Calculated properties

Mg$_2$P$_3$I [R$\bar{3}$m, no. 166]; DFT (r2SCAN); heat of formation: -0.6 eV per atom
ramsdellite MnO$_2$ [Pnma, no. 62]; r²SCAN+U; density ρ: 4.83 g/cm3 [expt.: density = 4.83 g/cm³ (ramsdellite, measured specific gravity)]
MgCuZn3 [Cm]; DFT (r2SCAN); heat of formation: -0.1 eV per atom
Nb$_3$Mn$_3$ZnSi$_2$ [P$\bar{6}$2c, no. 190]; r²SCAN+DMFT at 600 K with a fixed double counting, paramagnetic; band gap of the paramagnetic state from DMFT: 0.0 eV; highest DMFT-calculated instantaneous local moment along the quantization axis: 2.19 μB
La$_2$SiN$_2$S$_2$ [C2/c, no. 15]; PET-MAD, harmonic, on a structure that the potential relaxed and DFT didn't; MLIP-predicted lowest ω$_{opt}$(Γ) (< 0 if imaginary): 38 cm-1; MLIP highest zone-center phonon frequency without the non-analytical correction: 1073 cm-1; minimum phonon frequency over cell-doubling q-points with a machine-learned interatomic potential (negative values denote imaginary frequencies): 24 cm-1; wavenumber of the largest imaginary mode from a machine-learned force field (written as negative, 0 if absent): 0 cm-1; maximum phonon frequency (machine-learning potential): 1073 cm-1; average vibrational frequency calculated with a machine-learned force field: 324 cm-1
CuGa3Cr8Se16 [P-4m2]; PBEsol+DMFT at 600 K with a fixed double counting, paramagnetic; band gap of the paramagnetic state from DMFT: 0.0 eV; highest DMFT-calculated instantaneous local moment along the quantization axis: 3.66 μB; DMFT persistent local moment: 3.46 μB
Ag$_2$Ir$_2$O$_5$ [P2/m, no. 10]; DFT (r2SCAN); heat of formation: -0.7 eV per atom
FeAlGe2 [Pmma]; DFT (r2SCAN); atomic volume: 19 Å³/atom
Be3N2 [Ia-3]; r²SCAN+rVV10; net spin moment: 0.0 Bohr magnetons per atom
Ni$_7$B [P6$_3$/mmc, no. 194]; DFT (r2SCAN); heat of formation: 0.0 eV per atom
Mg2As2O7 [Fd-3m]; DFT (r2SCAN); atomic volume: 10 Å³/atom [expt.: Mg2As2O7 (C2/m): volume = 11.77 Å³/atom (diffraction)]
Ca$_4$Ga$_2$SnN$_6$ [C2/m, no. 12]; DFT (r2SCAN); calculated smallest valence-to-conduction band separation at the same k-point: 1.25 eV